According to DFT-LDA, SiTeS (space group I212121) has a volume of 26.1 Å³/atom. At the HSE level, arsenopyrite-type RuAsS shows a volume of 15.9 Å³/atom. At the BEEF-vdW level, W2IrRh5 (space group Amm2) shows a volume of 14.6 Å³/atom. At the MACE-MPA-0 (machine-learned potential) level, Cu2InGaTe4 (space group I-4) shows a volume of 29.8 Å³/atom. At the PET-MAD-S 1.6 (machine-learned potential) level, W2ZnO4 (space group Fd-3m) (under biaxial strain of -1.5% in the (111) plane) shows a volume of 11.1 Å³/atom. According to GGA-PBEsol, LaCuOS (space group P4/nmm) (at 5 gigapascals) has a volume of 15.5 Å³/atom. In experiments on LaCuOS (P4/nmm) at ambient pressure, the volume is 17.00 Å³/atom (diffraction). At the HISS level, Ba4ZnCd3Sn4 (space group Imm2) shows a volume of 33.8 Å³/atom. According to GFN1-xTB (tight binding), In3Al2NAs4 (space group Imm2) has a volume of 21.7 Å³/atom. At the HSE level, Sr2GaNbO6 (space group I4/m) shows a volume of 12.2 Å³/atom. According to HSE, MgSn4Se5 (space group R-3m) (under biaxial strain of +0.5% in the (0001) plane) has a volume of 26.2 Å³/atom. At the DFT-LDA level, Ba2SrAs2 (space group P-3m1) shows a volume of 33.8 Å³/atom. At the r²SCAN level, NbMo2C2 (space group R-3m) shows a volume of 12.0 Å³/atom.